Calculated properties

[DFT (PBEsol)] Co2Cr2NiPt3 [Fmmm, No. 69] (remark: doubtful): volume = 12.7 Å³ per atom
[r2SCAN meta-GGA] CaCl4CsRb [I4mm, No. 107]: volume = 34.7 Å³ per atom
[HSE06 hybrid DFT] ordered PbS0.25Se0.75 [P4/mmm, No. 123]: volume = 28.7 Å³ per atom
[DFT (PBEsol)] BaCrCuS2Te [P21/m, No. 11]: volume = 22.3 Å³ per atom
[SevenNet-0 (machine-learned potential)] ThSi2 [P6/mmm]: volume = 20.5 Å³ per atom [experimental value: volume = 20.38 Å³/atom (diffraction)]
[r²SCAN+D3(BJ)] GaAl4N2P3 [I-4m2]: volume = 15.6 Å³ per atom
[MACE-MPA-0 (machine-learned potential)] O4TaY [I41md, No. 109]: volume = 13.6 Å³ per atom [experimental value: O4TaY (P2/c): volume = 12.22 Å³/atom (diffraction)]
[rVV10] NbSeSi [P4/nmm, No. 129]: volume = 19.1 Å³ per atom
[DFT (PBEsol)] Ca5In4Zn [P4/mmm, No. 123]: volume = 26.6 Å³ per atom
[PET-OMAD-S (machine-learned potential)] NaLi3B4C4 [P-6m2]: volume = 8.1 Å³ per atom
[r2SCAN meta-GGA] ClF2GeK [P21/m, No. 11]: volume = 22.3 Å³ per atom
[HSE06+D3] BiBr6Rh [C2, No. 5]: volume = 32.4 Å³ per atom
[EAM (force field)] CoPtW2 [I4/mmm, No. 139]: volume = 15.2 Å³ per atom
[DFT (PBEsol)] BaCaO2 [Pnma]: volume = 17.1 Å³ per atom
[r2SCAN meta-GGA] MoO5Rh [Pmma, No. 51]: volume = 11.3 Å³ per atom
[PET-MAD-S 1.6+D3(BJ) (machine-learned potential)] Mg2S2TeZn [Cmc21, No. 36]: volume = 24.3 Å³ per atom